Relaxed structures from a DFT study of AlN (P63mc) with Sc on 2.78% of the Al sites (1.3×10²¹ cm⁻³); periodic array of neutral dopants, at the undoped r2SCAN lattice

They can include metastable forms, forms that only their symmetry keeps from distorting, and reference structures, such as a clean host or a free molecule. Many lattices were held, and may come from another functional.

A doped cell (35 Al, 36 N and 1 Sc atoms), relaxed in r2SCAN on the undoped crystal's lattice:
72
Lattice="4.6606 -8.0724 0 -9.3212 0 0 0 0 -9.9581" pbc="T T T"
Al 0 -3.588 -9.953
Al -1.527 -6.286 -9.948
Al 1.526 -6.286 -9.948
Al -6.222 -3.561 -9.949
Al -3.1 -3.561 -9.948
Al -7.748 -0.917 -9.949
Al -1.574 -0.918 -9.948
N 0 -3.588 -8.055
N -4.661 -0.897 -8.056
N -1.556 -6.281 -8.045
N 1.555 -6.281 -8.045
N -6.212 -3.589 -8.045
N -3.11 -3.589 -8.045
N -7.767 -0.895 -8.045
N -1.554 -0.895 -8.045
N -4.661 -6.279 -7.924
Al 0 -7.179 -7.461
Al -1.553 -4.485 -7.463
Al 1.553 -4.485 -7.463
Al -6.212 -1.793 -7.461
Al -3.11 -1.793 -7.461
Al 0 -1.795 -7.463
Al -3.099 -7.181 -7.421
Al 3.098 -7.181 -7.421
Al -4.661 -4.475 -7.421
N 0 -7.179 -5.566
N -1.551 -4.484 -5.567
N 1.551 -4.484 -5.566
N -6.212 -1.793 -5.566
N -3.11 -1.793 -5.566
N 0 -1.797 -5.566
N -3.1 -7.18 -5.526
N 3.1 -7.18 -5.526
N -4.661 -4.477 -5.526
Al -4.661 -6.279 -4.954
Al -1.544 -6.274 -4.971
Al 1.544 -6.274 -4.971
Al -6.223 -3.582 -4.971
Al -3.099 -3.582 -4.971
Al 0 -3.588 -4.971
Al -7.767 -0.908 -4.971
Al -4.661 -0.897 -4.97
Al -1.554 -0.908 -4.971
N -1.541 -6.271 -3.083
N 1.54 -6.271 -3.083
N -6.228 -3.581 -3.083
N -3.094 -3.581 -3.083
N 0 -3.588 -3.07
N -7.768 -0.913 -3.083
N -4.661 -0.897 -3.069
N -1.553 -0.913 -3.083
N -4.661 -6.279 -3.021
Al -3.075 -7.195 -2.508
Al 0 -7.174 -2.479
Al 3.074 -7.195 -2.508
Al -1.553 -4.485 -2.482
Al 1.553 -4.485 -2.482
Al -4.661 -4.447 -2.508
Al -6.216 -1.795 -2.48
Al -3.106 -1.795 -2.48
Al 0 -1.795 -2.482
N -2.977 -7.251 -0.635
N 2.975 -7.252 -0.635
N 0 -7.177 -0.583
N -1.557 -4.487 -0.578
N 1.556 -4.487 -0.578
N -4.661 -4.334 -0.635
N -6.213 -1.794 -0.584
N -3.108 -1.794 -0.583
N 0 -1.791 -0.578
Sc -4.661 -6.279 -0.043
Al -4.661 -0.897 0
